First-principles data

## Sr2FeTaO6 (space group P4/mmm), +2% biaxial strain in the (001) plane
PBEsol results
theoretical bandgap energy: 0.0 eV
measured: Sr2FeTaO6 (alloy, Pnma): band gap 2.08 eV (nanostructure, diffuse reflectance)

## Mn3Al5 (space group No. 65), +1.5% equibiaxial strain in (001)
MS-PBEl results
net magnetization: 0.0 μB per atom

## ZnAl4As4S (space group No. 160), (0001) in-plane biaxial strain of -3.6%, no out-of-plane cell relaxation
HSE06 results
mean nearest-neighbour distance: 2.357 angstrom
shortest Zn nearest-neighbour distance: 2.379 angstrom
longest Zn bond length in the first coordination shell: 2.383 angstrom

## Pt2Si (space group I4/mmm), +3.6% biaxial strain in the (100) plane
WC results
mean atomic volume: 16 Å³ per atom
measured: unstrained Pt2Si (I4/mmm): volume 15.49 Å³/atom (diffraction)